DFT results

tetragonal ordered Ga$_{0.2}$Al$_{0.8}$Sb (I$\bar{4}$, tetragonal) by DFT (PBE) -> hole effective mass m$_h$* harmonically averaged over directions 0.133 m₀
orthorhombic Ba$_2$SrTi$_3$O$_9$ (Cmmm, orthorhombic), ε = -2.25% along [001], all other strain components zero by DFT (PBE) (remark: doubtful) -> hole effective mass m$_h$* harmonically averaged over directions 1.189 m₀
NbSe2Br2 (C2/m), +2.4% biaxial strain in the (001) plane by DFT (PBE) (remark: doubtful) -> hole effective mass m$_h$* harmonically averaged over directions 1.520 m₀
LuIn2AlO6 (R3) by DFT (LDA) (remark: doubtful) -> hole effective mass m$_h$* harmonically averaged over directions 3.175 m₀
ZrSi4C5 (P3m1) by DFT (PBEsol) (remark: doubtful) -> hole effective mass m$_h$* harmonically averaged over directions 0.537 m₀
orthorhombic Al$_4$P$_2$AsSb (Pmm2, orthorhombic) by DFT (PBE) (remark: doubtful) -> hole effective mass m$_h$* harmonically averaged over directions 0.368 m₀
tetragonal La$_2$ScAlO$_6$ (I4/m, tetragonal) by BLYP -> hole effective mass m$_h$* harmonically averaged over directions 1.087 m₀
La5YO9 (P3m1) by DFT (PBE) (remark: doubtful) -> hole effective mass m$_h$* harmonically averaged over directions 4.501 m₀
tetragonal Li$_4$AsH (I4$_1$/a, tetragonal), uniaxial strain ∥ [001]: -1.5% by DFT (PBEsol) -> hole effective mass m$_h$* harmonically averaged over directions 1.028 m₀, ΔE vs. the undeformed cell 0.631 meV atom⁻¹, uniaxial stress (tension positive) -0.914 GPa
trigonal WMo$_3$Se$_3$Te$_5$ (P3m1, trigonal) by rev-vdW-DF2 -> hole effective mass m$_h$* harmonically averaged over directions 1.037 m₀
GaSe (P-6m2) by PBE+D3 -> hole effective mass m$_h$* harmonically averaged over directions 0.210 m₀; vs lab value: hole mass = 1.1 m_e (epsilon (AB stacking), in the basal plane, 85 K, ARPES)
rhombohedral Sc$_3$GaO$_6$ (R3, rhombohedral), (11$\bar{2}$0)-plane biaxial strain: +3%, cell clamped out of plane by revTPSS (remark: doubtful) -> hole effective mass m$_h$* harmonically averaged over directions 1.320 m₀
PbBr$_2$, free-standing 2D crystal by DFT (PBEsol) (remark: doubtful) -> hole effective mass m$_h$* harmonically averaged over directions 2.387 m₀
monoclinic SnMgO$_2$ (Pm, monoclinic) by DFT (PBE) (remark: doubtful) -> hole effective mass m$_h$* harmonically averaged over directions 4.956 m₀
HgBr (I4/mmm), +1.6% uniaxial strain along [100] by r²SCAN+D3(BJ) -> hole effective mass m$_h$* harmonically averaged over directions 0.719 m₀, ΔE vs. the undeformed cell 0.035 meV atom⁻¹, uniaxial stress (tension positive) 0.029 GPa
monoclinic La$_2$AlLuO$_6$ (Pm, monoclinic) by vdW-DF-C09 -> hole effective mass m$_h$* harmonically averaged over directions 2.946 m₀
KBBF (KBe$_2$BO$_3$F$_2$), (0001) plane strained biaxially by -2.25% by DFT (r2SCAN) (remark: doubtful) -> hole effective mass m$_h$* harmonically averaged over directions 1.913 m₀
GeSi3O8 (C2/m), +1% biaxial strain in the (100) plane by DFT (PBEsol) -> hole effective mass m$_h$* harmonically averaged over directions 1.242 m₀, ΔE vs. the undeformed cell 2.556 meV atom⁻¹, mean biaxial stress (tension positive) 5.298 GPa
PbO, free-standing 2D crystal, in-plane uniaxial ε = -2.4%, ⊥ shortest lattice translation by DFT (PBE) -> hole effective mass m$_h$* harmonically averaged over directions 1.786 m₀, ΔE vs. the undeformed cell 1.163 meV atom⁻¹, 2D uniaxial stress σ (positive in tension) -0.322 N/m
CaBrCl (P2/m) by rSCAN -> hole effective mass m$_h$* harmonically averaged over directions 2.080 m₀
In5Ga3Se5S3 (Pm), +2% biaxial strain in the (001) plane by PBE+D3(BJ) (remark: doubtful: the gap is so narrow that the bands may be inverted) -> hole effective mass m$_h$* harmonically averaged over directions 0.104 m₀
cubic Ca$_3$AsI$_3$ (Pm$\bar{3}$m, cubic) by DFT (LDA) -> hole effective mass m$_h$* harmonically averaged over directions 0.286 m₀, polycrystalline shear modulus in the Voigt-Reuss-Hill approximation 23.28 GPa, Hill-averaged Young's modulus 57.78 GPa, elastic modulus C$_{11}$ 89.16 GPa, elastic modulus C$_{12}$ 11.16 GPa
Bi2Se2Te, sheet by DFT (LDA) -> hole effective mass m$_h$* harmonically averaged over directions 0.673 m₀, in-plane ⟨Y$_{2D}$⟩ 56.96 N/m
orthorhombic ordered Ge$_{0.25}$Si$_{0.75}$ (Pmm2, orthorhombic), under an applied pressure of 3 GPa by DFT (LDA) (remark: doubtful: the gap is so narrow that the bands may be inverted) -> hole effective mass m$_h$* harmonically averaged over directions 0.188 m₀